Computed values

We ran r²SCAN on YCu$_{2}$Al (space group Fm$\bar{3}$m) and found that its net moment is 0.00 μB per atom.
When CaNiP2O7 (space group P-1) (temperature: 300) is calculated with Boltzmann equation in PBEsol, the mean width of the phonons, as a share of their frequency, at 300 K by the Boltzmann equation in PBEsol is 3.70 % and the share of the lattice thermal conductivity that is tunnelling between modes at 300 K by the Boltzmann equation in PBEsol is 27.04 %.
When ordered Sc$_{0.25}$Al$_{0.75}$N (space group Amm2) is calculated with G₀W₀@r²SCAN, the complexity factor of the holes by G0W0 is 2.2, the hole mass by G0W0, in the lightest direction is 2.25 mₑ, the hole mass by G0W0, in the heaviest direction is 14.6 mₑ, the assured complexity factor of the holes by G0W0 is 2.1 and the assured density-of-states mass of the holes by G0W0 is 6.11 mₑ.
Experimentally, Al2O3 (R-3c) has a volume of 8.49 Å³/atom (diffraction). When α-Al2O3 (space group R-3c) is calculated with r²SCAN, the volume is 8.5 Å³ per atom.